First-principles data

When Cu2 Fe2 O5 S2 Sr3 (#139) is calculated with HSE06 hybrid DFT, the calculated minimum direct band gap is 2.32 eV. When chromium niobium oxide (CrNbO$_4$) (#119) is calculated with HSE06 hybrid DFT, the calculated minimum direct band gap is 2.22 eV. Measurements on CrNbO4 (alloy, P42/mnm) find a band gap of 2.39 eV (UV-vis diffuse reflectance). When Se1 Te3 W2 (#187) is calculated with HSE06 hybrid DFT, the calculated minimum direct band gap is 0.57 eV, the calculated E$_g$^SOC is 0.29 eV and the calculated min. direct gap (incl. SOC) is 0.29 eV. We ran HSE06 hybrid DFT on silver palladium fluoride (Ag$_2$PdF$_6$) (#136) and found that its calculated minimum direct band gap is 2.08 eV and its calculated E$_g$^SOC is 1.93 eV. When calcium cobalt nitride (CaCoN$_3$) (#12) is calculated with HSE06 hybrid DFT, the calculated minimum direct band gap is 1.89 eV. When K3Sc2InO6 (C2/m) is calculated with HSE06 hybrid DFT, the calculated minimum direct band gap is 5.29 eV and the calculated E$_g$^SOC is 5.17 eV. When CaBi2O4 (Fdd2) is calculated with HSE06 hybrid DFT, the calculated minimum direct band gap is 2.28 eV, the calculated E$_g$^SOC is 1.50 eV and the calculated min. direct gap (incl. SOC) is 1.80 eV. We ran HSE06 hybrid DFT on CePdBi (F-43m) and found that its calculated minimum direct band gap is 1.09 eV.